Computed values

* L12 TiRh<sub>3</sub>: r²SCAN mean linear thermal expansion (1000 K) 9.7 ppm/K, mean linear thermal expansion (1300 K) 9.8 ppm/K
* antiperovskite Ca<sub>3</sub>SnO in Pm-3m: r²SCAN mean linear thermal expansion (100 K) 9.1 ppm/K, mean linear thermal expansion (200 K) 13.4 ppm/K, mean linear thermal expansion (300 K) 14.8 ppm/K, mean linear thermal expansion (400 K) 15.3 ppm/K, mean linear thermal expansion (500 K) 15.5 ppm/K, mean linear thermal expansion (700 K) 15.8 ppm/K
* rhombohedral yttrium oxyfluoride: r²SCAN mean linear thermal expansion (100 K) 5.5 ppm/K, mean linear thermal expansion (200 K) 10.0 ppm/K, mean linear thermal expansion (300 K) 11.7 ppm/K, mean linear thermal expansion (400 K) 12.5 ppm/K, mean linear thermal expansion (500 K) 12.9 ppm/K, mean linear thermal expansion (700 K) 13.2 ppm/K
* triclinic CaSi<sub>2</sub>O<sub>5</sub>: r²SCAN mean linear thermal expansion (1000 K) 10.6 ppm/K
* ZnWO4 in P2/c: r²SCAN mean linear thermal expansion (100 K) 5.0 ppm/K, mean linear thermal expansion (200 K) 7.5 ppm/K, mean linear thermal expansion (300 K) 8.7 ppm/K, mean linear thermal expansion (400 K) 9.4 ppm/K, mean linear thermal expansion (500 K) 9.7 ppm/K, mean linear thermal expansion (700 K) 10.1 ppm/K; vs measured: linear thermal expansion coefficient = 8 10⁻⁶/K (powder, along a, 300 K, synchrotron and neutron diffraction)
* SrZnO2 in Pnma: r²SCAN mean linear thermal expansion (100 K) 5.9 ppm/K, mean linear thermal expansion (200 K) 9.8 ppm/K, mean linear thermal expansion (300 K) 11.3 ppm/K, mean linear thermal expansion (400 K) 12.1 ppm/K, mean linear thermal expansion (500 K) 12.4 ppm/K, mean linear thermal expansion (700 K) 12.8 ppm/K
* tetragonal Cu<sub>2</sub>ScO<sub>4</sub> in I4<sub>1</sub>/a: r²SCAN mean linear thermal expansion (100 K) 2.6 ppm/K, mean linear thermal expansion (200 K) 6.1 ppm/K, mean linear thermal expansion (300 K) 7.9 ppm/K, mean linear thermal expansion (400 K) 8.8 ppm/K, mean linear thermal expansion (500 K) 9.2 ppm/K, mean linear thermal expansion (700 K) 9.7 ppm/K
* TaRu7 in P-6m2: r²SCAN mean linear thermal expansion (1000 K) 7.3 ppm/K, mean linear thermal expansion (1300 K) 7.4 ppm/K
* LaCrGe3 in P63/mmc: r²SCAN mean linear thermal expansion (100 K) 10.9 ppm/K, mean linear thermal expansion (200 K) 14.5 ppm/K, mean linear thermal expansion (300 K) 15.4 ppm/K, mean linear thermal expansion (400 K) 15.7 ppm/K, mean linear thermal expansion (500 K) 15.9 ppm/K, mean linear thermal expansion (700 K) 16.1 ppm/K
* SrZrO3 in Pnma: r²SCAN mean linear thermal expansion (100 K) 4.2 ppm/K, mean linear thermal expansion (200 K) 7.0 ppm/K, mean linear thermal expansion (300 K) 8.2 ppm/K, mean linear thermal expansion (400 K) 8.8 ppm/K, mean linear thermal expansion (500 K) 9.1 ppm/K, mean linear thermal expansion (700 K) 9.4 ppm/K; vs measured: linear thermal expansion coefficient = 9.6 10⁻⁶/K (mean over a temperature range)
* hexagonal Ta<sub>4</sub>AlC<sub>3</sub> in P6<sub>3</sub>/mmc: r²SCAN mean linear thermal expansion (100 K) 3.1 ppm/K, mean linear thermal expansion (200 K) 4.7 ppm/K, mean linear thermal expansion (300 K) 5.6 ppm/K, mean linear thermal expansion (400 K) 6.1 ppm/K, mean linear thermal expansion (500 K) 6.4 ppm/K, mean linear thermal expansion (700 K) 6.6 ppm/K; vs measured: linear thermal expansion coefficient = 8.2 10⁻⁶/K (413 MAX phase, polycrystal, dilatometry)
* L21 Co<sub>2</sub>FeAl: r²SCAN mean linear thermal expansion (1000 K) 11.1 ppm/K, mean linear thermal expansion (1300 K) 11.4 ppm/K
* D022 titanium trialuminide: r²SCAN mean linear thermal expansion (100 K) 4.3 ppm/K, mean linear thermal expansion (200 K) 8.7 ppm/K, mean linear thermal expansion (300 K) 10.3 ppm/K, mean linear thermal expansion (400 K) 10.9 ppm/K, mean linear thermal expansion (500 K) 11.3 ppm/K, mean linear thermal expansion (700 K) 11.6 ppm/K; vs measured: linear thermal expansion coefficient = 13.5 10⁻⁶/K
* FeB-type zirconium monosilicide: r²SCAN mean linear thermal expansion (100 K) 3.5 ppm/K, mean linear thermal expansion (200 K) 6.4 ppm/K, mean linear thermal expansion (300 K) 7.5 ppm/K, mean linear thermal expansion (400 K) 7.9 ppm/K, mean linear thermal expansion (500 K) 8.2 ppm/K, mean linear thermal expansion (700 K) 8.4 ppm/K; vs measured: ZrSi (phase not stated): linear thermal expansion coefficient = 8.3 10⁻⁶/K
* Zn2TeSe in P-4m2: r2SCAN+rVV10 mean linear thermal expansion (100 K) 4.5 ppm/K, mean linear thermal expansion (200 K) 7.3 ppm/K, mean linear thermal expansion (300 K) 8.1 ppm/K, mean linear thermal expansion (400 K) 8.3 ppm/K, mean linear thermal expansion (500 K) 8.4 ppm/K, mean linear thermal expansion (700 K) 8.6 ppm/K
* johannsenite (CaMnSi<sub>2</sub>O<sub>6</sub>): r2SCAN+U mean linear thermal expansion (1000 K) 10.6 ppm/K
* sphalerite zinc telluride: r2SCAN+rVV10 mean linear thermal expansion (1000 K) 8.7 ppm/K, mean linear thermal expansion (1300 K) 8.7 ppm/K
* CrSi2-type tantalum digermanide: r²SCAN mean linear thermal expansion (100 K) 6.5 ppm/K, mean linear thermal expansion (200 K) 8.9 ppm/K, mean linear thermal expansion (300 K) 9.5 ppm/K, mean linear thermal expansion (400 K) 9.8 ppm/K, mean linear thermal expansion (500 K) 9.9 ppm/K, mean linear thermal expansion (700 K) 10.0 ppm/K
* orthorhombic TiPtSi in Pnma: r²SCAN mean linear thermal expansion (1000 K) 9.4 ppm/K, mean linear thermal expansion (1300 K) 9.5 ppm/K
* trigonal barium tetragermanate in P321: r²SCAN mean linear thermal expansion (100 K) 2.6 ppm/K, mean linear thermal expansion (200 K) 4.1 ppm/K, mean linear thermal expansion (300 K) 5.2 ppm/K, mean linear thermal expansion (400 K) 5.9 ppm/K, mean linear thermal expansion (500 K) 6.3 ppm/K, mean linear thermal expansion (700 K) 6.7 ppm/K
* orthorhombic Ti<sub>5</sub>Si<sub>4</sub> in Pnma: r²SCAN mean linear thermal expansion (100 K) 3.3 ppm/K, mean linear thermal expansion (200 K) 6.8 ppm/K, mean linear thermal expansion (300 K) 8.1 ppm/K, mean linear thermal expansion (400 K) 8.7 ppm/K, mean linear thermal expansion (500 K) 9.0 ppm/K, mean linear thermal expansion (700 K) 9.4 ppm/K
* L12 Ni<sub>3</sub>Cu: r²SCAN mean linear thermal expansion (1000 K) 13.6 ppm/K, mean linear thermal expansion (1300 K) 13.9 ppm/K
* antifluorite Mg2Ge in Fm-3m: r²SCAN mean linear thermal expansion (100 K) 8.4 ppm/K, mean linear thermal expansion (200 K) 13.4 ppm/K, mean linear thermal expansion (300 K) 14.9 ppm/K, mean linear thermal expansion (400 K) 15.4 ppm/K, mean linear thermal expansion (500 K) 15.7 ppm/K, mean linear thermal expansion (700 K) 15.9 ppm/K; vs measured: linear thermal expansion coefficient = 15 10⁻⁶/K (300 K)
* cubic MnCu<sub>3</sub> in Pm-3m: r²SCAN mean linear thermal expansion (1000 K) 16.6 ppm/K